Calculated properties

crystal	space group	case	experimental value	method	remark	result
NbW$_3$Se$_6$Te$_2$	P$\bar{6}$m2	-1.6% [1$\bar{1}$00] uniaxial strain	-	DFT-LDA	-	electronic density of states near the Fermi level (within about 0.4 eV) 0.250 states/eV per atom
CdAt2	I-42d	-	-	PET-MAD-S 1.6 (machine-learned potential)	doubtful: it relaxed to a cell whose proportions differ from the given one's by over 8%	ΔE$_f$ -0.72 eV/atom
SnGeSTe	Pm	-	-	HSE	-	theoretical smallest direct gap 1.069 eV; hole eff. mass (directional harmonic avg.) 0.254 m₀
VMo$_3$	Fm$\bar{3}$m	-	-	optB86b-vdW	-	lowest q = 0 optical phonon frequency ν$_{opt}$ (minus sign if imaginary) 221.2 cm⁻¹; reflectance R at λ = 589 nm 61.85 %; real refractive index (589 nm) 3.981; extinction coefficient at 589 nm 4.115; real refractive index (193 nm) 0.664; extinction coefficient at 193 nm 2.985
LaGaWO6	P312	-	-	r²SCAN	-	hole eff. mass (directional harmonic avg.) 2.239 m₀
L21 FeCo$_2$Ge	-	biaxially strained by -2% in the (110) plane	unstrained FeCo2Ge (L2_1, Fm-3m): saturation moment per atom = 1.43 μB	SOGGA	-	net spin moment 1.32 Bohr magnetons per atom
In$_4$AlP$_3$Sb$_2$	Imm2	-	-	HSE	-	ΔE$_f$ -0.28 eV/atom
strontium iron molybdenum oxide	P4/mmm	P4/mmm order with 67% unlike pairs	Sr2FeMoO6 (I4/mmm): volume = 12.28 Å³/atom (diffraction)	r²SCAN	doubtful	volume 12.4 Å^3/atom
Ta$_6$V$_2$Pd	Immm	+0.5% [010] uniaxial strain	-	vdW-DF-C09	-	electronic density of states near the Fermi level (within about 0.2 eV) 0.892 states/eV per atom
Hg$_2$Pt$_2$Ga	P4/mbm	-	-	r²SCAN	-	ρ 15.37 g cm⁻³; nearest-neighbor distance averaged over all atoms 2.614 Å; lattice parameter a 6.596 Å; c-axis length 4.276 Å; d$_{min}$(Pt–any atom) 2.507 Å
CeY$_3$Rh$_4$P$_4$	C2	biaxially strained by +2% in the (001) plane	-	GGA-PBEsol	-	theoretical band-gap energy 0.00 eV
hexagonal GeO$_2$	-	-	band gap = 6.6 eV (hexagonal, quartz type)	MGGAC	-	theoretical band-gap energy 4.75 eV
W$_2$N	P4$_2$/mnm	-	-	HSE	-	volume 12.3 Å^3/atom
GeMoSe3Te	Pm	-	-	DFT-LDA	-	volume 22.5 Å^3/atom
Na$_2$Li$_2$MgZnTe$_4$	Cm	under uniaxial strain of +3.6% in the [010] direction, other dimensions fixed	-	GGA-PBEsol	-	hole eff. mass (directional harmonic avg.) 0.501 m₀; strain energy 5.337 meV per atom; stress along the uniaxial loading direction (positive for tension) 1.733 GPa
IrIn$_2$	Fm$\bar{3}$m	-	-	GGA-PBEsol	-	electronic density of states near the Fermi level (within about 0.2 eV) 0.487 states/eV per atom; mean Fermi velocity ⟨v$_F$⟩ 8.338 10⁵ m/s; G$_{VRH}$ 35.05 GPa; E$_{Hill}$ 96.07 GPa; elastic constant C$_{11}$ 168.4 GPa; elastic constant C$_{12}$ 101.5 GPa
Sn$_6$S$_5$	C2/m	+1.6% [001] uniaxial strain	-	r²SCAN	-	d$_{max}$ from S to its first coordination shell 3.360 Å; average strain perpendicular to the loading direction -0.681 %
SmNi3B2 (samarium nickel boride)	P6/mmm, hexagonal	-	-	MACE-MPA-0 (machine-learned potential)	doubtful: it relaxed to a cell whose proportions differ from the given one's by over 8%; without LO-TO splitting	highest-frequency Γ mode without LO–TO splitting 525 cm⁻¹
RbPrSe$_2$	R$\bar{3}$m	-	-	LDA (VWN)	-	net spin moment 0.50 Bohr magnetons per atom
C4H3Cl2NS	P21/c	at 1.5 GPa	-	MS2	-	hole eff. mass (directional harmonic avg.) 2.239 m₀
TiFe$_3$Tl$_2$	P4/mmm	-	-	HSE	doubtful: it includes the strain energy of another functional's geometry	ΔE$_f$ 0.29 eV/atom
Mn6FeGaO2	Fm-3m	-	-	PET-OMat-S (machine-learned potential)	-	G$_{VRH}$ 35.43 GPa; E$_{Hill}$ 90.14 GPa; elastic constant C$_{11}$ 101.7 GPa; elastic constant C$_{12}$ 47.98 GPa; elastic constant C$_{44}$ 42.67 GPa; ν$_H$ 0.272
Zn$_4$S$_2$SeTe	P3m1	+1% [0001] uniaxial strain	-	GGA-PBEsol	-	volume 22.1 Å^3/atom
Sc$_2$Pd$_3$Au$_4$	C2/m	-	-	r²SCAN	-	ΔE$_f$ -0.72 eV/atom